DFT results

compound, symmetry, system, functional, remark, highest Γ-point phonon frequency [cm⁻¹], expt.
trigonal ordered Ge0.875Si0.125, "P3m1, #156", "+3% biaxial strain parallel to (0001), zero out-of-plane strain", DFT (PBEsol), without LO-TO splitting, 373, -
monoclinic HgP4, "P2_1/c, #14", -, DFT (PBEsol), without LO-TO splitting, 461, -
hexagonal palladium sulfide (PdS), "P6_3/mmc, #194", -, PET-MAD-S 1.6 (machine-learned potential), without LO-TO splitting, 242, "PdS (tetragonal PdS, P42/m): highest zone-centre phonon 400.1 cm⁻¹ (ceramic, 10 K, Raman scattering)"
cubic O6PbSn2Sr, "Fm-3m, #225", -, DFT (PBE), without LO-TO splitting, 766, -
BrFN2Ti2, -, "two-dimensional (2D) nanosheet, +0.5% in-plane biaxial strain", PET-OMat-S (machine-learned potential), without LO-TO splitting, 612, -
tetragonal AlCo2Ti, "P4/mmm, #123", -1.6% uniaxial deformation along [001], SevenNet-0 (machine-learned potential), without LO-TO splitting, 339, -
trigonal magnesium tin nitride (MgSnN2), "P3m1, #156", -2% isotropic strain within the (0001) plane, MACE-MPA-0+D3(BJ) (machine-learned potential), without LO-TO splitting, 661, -
monoclinic ordered Ga0.25Al0.75P0.5As0.5, "Pm, #6", +1.6% uniaxial deformation along [001], DFT (PBEsol), without LO-TO splitting, 411, -
wurtzite silicon carbide, -, "+1.5% biaxial strain parallel to (0001), zero out-of-plane strain", CHGNet 0.3.0 (machine-learned potential), without LO-TO splitting, 634, "unstrained SiC (3-layer polytype, F-43m): highest zone-centre phonon 795 cm⁻¹ (Raman)"
tetragonal Al2O2Se, "I4/mmm, #139", -, DFT (PBE), without LO-TO splitting, 702, -
GaTe, -, sheet, PET-OMAD-S (machine-learned potential), without LO-TO splitting, 276, -
Co5AgNi4, P3m1, -, EAM (force field), without LO-TO splitting, 311, -
BaClBr, P4/nmm, -, DFT (PBE), without LO-TO splitting, 189, -
rhombohedral InScSe2Te, "R3m, #160", -, r²SCAN+rVV10, without LO-TO splitting, 265, -
trigonal ordered Hg0.5Zn0.5Se, "P3m1, #156", -, SevenNet-0 (machine-learned potential), without LO-TO splitting, 180, -
hexagonal MoPt, "P-6m2, #187", "-3% biaxial strain parallel to (0001), zero out-of-plane strain", DFT (PBEsol), "doubtful: differences from other cells or methods may come from unequal k-meshes, smearings or other settings; without LO-TO splitting", 240, -
tetragonal ordered Ga0.75In0.25N, "I4/mmm, #139", -, DFT (PBEsol), without LO-TO splitting, 601, -
rhombohedral aluminum oxide (Al2O3), "R3m, #160", -0.75% isotropic strain within the (0001) plane, rigid-ion Morse (force field), without LO-TO splitting, 888, "unstrained Al2O3 (corundum, R-3c): highest zone-centre phonon 751 cm⁻¹ (ceramic, Raman backscattering)"
rhombohedral ordered Ga0.5Al0.5As0.5Sb0.5, "R3m, #160", at the lattice parameters of GaAlPSb, PET-OMAD-S+D3(BJ) (machine-learned potential), without LO-TO splitting, 367, -
zinc-blende scandium nitride, -, -, PET-OMat-S+D3(BJ) (machine-learned potential), without LO-TO splitting, 500, "ScN (Fm-3m): highest zone-centre phonon 340.7 cm⁻¹ (film, spectroscopic ellipsometry)"
trigonal ordered ZnSe0.5Te0.5, "P3m1, #156", +1% isotropic strain within the (0001) plane, DFT (PBEsol), without LO-TO splitting, 212, -
trigonal PtS4Sn, "P3m1, #156", -, PBE+D3(BJ), without LO-TO splitting, 352, -
rhombohedral FeRuSi4, "R-3m, #166", -, MACE-MPA-0 (machine-learned potential), without LO-TO splitting, 317, -
rhombohedral HgPb3Se4, "R-3m, #166", -, MACE-MPA-0 (machine-learned potential), without LO-TO splitting, 155, -
zinc-blende tantalum carbide, -, -, DFT (PBE), without LO-TO splitting, 629, -
GeSb2Te4, I-4m2, -, DFT (PBEsol), without LO-TO splitting, 110, "GeSb2Te4 (alloy, R-3m): highest zone-centre phonon 172.5 cm⁻¹ (film, Raman scattering at 633 nm)"
HgTe, P3221, -, PBE+D3, without LO-TO splitting, 172, "HgTe (zinc blende, F-43m): highest zone-centre phonon 116 cm⁻¹ (film, 1.5 K, resonant Raman scattering)"
rock-salt nickel hydride, -, -, MACE-MPA-0 (machine-learned potential), without LO-TO splitting, 425, -
tetragonal Co4Fe5Pd, "P4/mmm, #123", -, MACE-MPA-0 (machine-learned potential), without LO-TO splitting, 256, -
B2 RuSi, -, "+1.6% biaxial strain parallel to (001), zero out-of-plane strain", DFT (PBEsol), without LO-TO splitting, 213, -
boron nitride (BN), -, "two-dimensional (2D) nanosheet, +1.5% in-plane biaxial strain", DFT (PBEsol), without LO-TO splitting, 1284, -
tetragonal ordered K0.5NaLi0.5O, "I4mm, #107", -, DFT (PBEsol), without LO-TO splitting, 854, -